Calculated properties

wurtzite Al$_{0.75}$Sc$_{0.25}$N:Si with 6.25% cation-site substitution and 2.08% of cation sites vacant for charge compensation, (0001) film, +1% epitaxial strain, one Al$_{32}$Sc$_{12}$Si$_3$N$_{48}$ SQS supercell
functional: GGA-PBEsol
remark: not checked against measurements
unit-cell parameter a: 3.251 Å
lattice constant c: 4.930 Å

cation-deficient wurtzite AlN with 2.08% of cation sites vacant to compensate O on 6.25% of anion sites, (0001) thin film biaxially strained by -1%, Al$_{47}$N$_{45}$O$_3$ simulation cell
functional: r2SCAN+rVV10
remark: not checked against measurements
unit-cell parameter a: 3.073 Å
lattice constant c: 4.990 Å

wurtzite GaN with Li on 2.08% of the cation sites and Ti on 4.17% of the cation sites, stress-free, one quasi-random Ga45Ti2LiN48 cell
functional: r2SCAN+rVV10
remark: not checked against measurements
unit-cell parameter a: 3.183 Å
lattice constant c: 5.171 Å

TiSi$_2$ in Fddd, C54, lattice parameters ordered b < a < c
functional: RPBE
a-axis lattice constant: 8.318 Å
cell parameter along the b axis: 4.834 Å
lattice parameter c: 8.601 Å
experimental value: a = 4.8, b = 8.268, c = 8.552 Å (diffraction, on the paper's own axes)

polar orthorhombic (Pca21) HfO$_2$, (101) layer biaxially strained by 0%
functional: LDA
remark: not checked against measurements
unit-cell parameter a: 5.182 Å
cell parameter b: 4.977 Å
lattice constant c: 4.997 Å

wurtzite ZnO with Li on 4.17% of the cation sites and B on 4.17% of the cation sites, stress-free, one quasi-random Zn44Li2B2O48 cell
functional: HSE
remark: not checked against measurements
unit-cell parameter a: 3.211 Å
lattice constant c: 5.166 Å

Pca2₁ HfO$_2$ with In on 6.25% and Nb on 6.25% of the cation sites, σ = 0, single SQS configuration, Hf$_{28}$In$_2$Nb$_2$O$_{64}$
functional: GGA-PBEsol
remark: not checked against measurements
unit-cell parameter a: 5.232 Å
cell parameter b: 5.014 Å
lattice constant c: 5.045 Å

SrPtGe in P2$_1$3
functional: r²SCAN
a-axis lattice constant: 6.627 Å
experimental value: a = 6.602 Å